Simulation summary

compound & symmetry & system & measured & theory & remark & result \\
\hline
LiSr$_2$CuO$_4$ & P4/mmm, tetragonal & - & - & RPA@r2SCAN & doubtful: it includes the strain energy of another functional's geometry & E$_{form}$ -2.16 eV per atom \\
Ni$_3$Au$_2$Zn$_3$ & P-4m2, tetragonal & +0.75% uniaxial strain along [001] & - & DFT-PBEsol & - & electronic density of states near the Fermi level (within about 0.2 eV) 0.403 states/eV per atom; strain-induced change in total energy 0.250 meV/atom; σ$_{uniaxial}$ (tensile > 0) 0.741 GPa \\
Zn$_4$AlGaO$_7$ & P6$_3$/mmc, hexagonal & - & - & DFT-PBEsol & - & ρ 5.454 g cm⁻³; average nearest-neighbor distance 1.946 Å; unit cell dimension a 3.167 Å; c-axis length 32.97 Å; mean distance between the aluminum site and the 6 closest atoms 2.035 Å \\
PbHgS$_2$ & C2/m, monoclinic & - & - & MACE-MPA-0 (machine-learned potential) & - & G$_H$ 8.51 GPa; Hill-averaged Young's modulus 24.26 GPa; ν (Hill average) 0.426; longitudinal wave speed c$_L$ in a polycrystal 2.852 km/s; transverse elastic wave velocity in the polycrystal 1.025 km/s; θ$_D$^el 119.8 K \\
SnTiS3Te & P3m1 & - & - & DFT (LDA) & - & E$_{form}$ -0.78 eV per atom \\
Sr$_3$In$_2$O$_6$ & I4/mmm, tetragonal & +1.5% biaxial strain in the (001) plane & - & DFT-PBEsol & - & electron effective mass 0.28 m0 \\
beta-Li$_3$TaO$_4$ & - & +1% uniaxial strain along [001] & unstrained Li3TaO4 (C2/c): smallest direct gap 4.85 eV (diffuse reflectance) & DFT-PBEsol & - & calculated band gap 4.51 eV \\
AgCu$_3$ & C2/m, monoclinic & -1.2% biaxial strain in the (001) plane & - & v2-sregTM & - & calculated band gap 0.00 eV \\